| Formula | Symmetry | Case | experimental value | Functional | Remark | Result |
|---|---|---|---|---|---|---|
| Al2Ga2PAs2Sb | No. 8 | - | - | MACE-MPA-0 (machine-learned potential) | - | cell volume per atom 24.2 Å3/atom |
| 4H-cadmium iodide | No. 186 | - | band gap = 3.47 eV (an indirect gap, at an unstated temperature, from the absorption edge) | PBE+D3 | - | computed widest DOS gap near the Fermi level EF 2.261 eV; computed E_LUMO − E_HOMO 2.261 eV |
| Ir4Cd(10-11) | No. 166 | 7.1-Å-thick slab | - | DFT-r2SCAN | - | workfunction 4.83 eV |
| Mo | - | (110) film, about 9 Å thick, with Fe for the outermost Mo | - | DFT-PBE | - | D(E) averaged from about 0.2 eV below to about 0.2 eV above EF 1.047 states/eV per atom; DOS spin polarization near EF -19.60 %; highest spin magnetic moment among all atomic sites 2.559 Bohr magnetons |
| HfTiBN | R3m | Pb substituting for Hf, 1 in 7 | - | MACE-MPA-0 (machine-learned potential) | - | ΔE_sub 5.50 eV |
| Sn2SeS | No. 123 | - | - | DFT-r2SCAN | doubtful: it includes the strain energy of another functional's geometry | mixing energy relative to SnSe and SnS in the Fm-3m structure 13.78 meV atom⁻¹ |
| BN | F-43m | (110) surface, 3.8 Å film | - | RPBE | - | VBM depth below vacuum 6.10 eV |
| In3NPAs | P3m1 | Se substituting for P, 1 in 4 | - | DFT-PBEsol | - | ΔE_sub -0.56 eV |
| InGaAl2P4(11-20) | No. 156 | 9.8-Å-thick slab | - | HSE06@PBE | - | computed band gap 2.24 eV |
| Cd2Hg2Zn4P4BrCl3 | Fmm2 | - | - | PET-OMAD-S (machine-learned potential) | - | cell volume per atom 24.7 Å3/atom |
| GaAl4Sb5(1 0 0) | No. 44 | 6.5-Å-thick slab | Al0.8Ga0.2Sb (alloy, F-43m): band gap = 1.49 eV (300 K, cast ingot, p-type 8.6e17 to 2.8e18 cm-3, optical) | DFT-r2SCAN | doubtful: the gap is so narrow that the bands may be crossed or inverted | computed band gap 0.11 eV |
| L10 FePt | P4/mmm | (101) surface, 8.7 Å film | - | DFT-PBE | doubtful: it includes the strain energy of another functional's geometry | surface energy γ 1.93 J/m2 |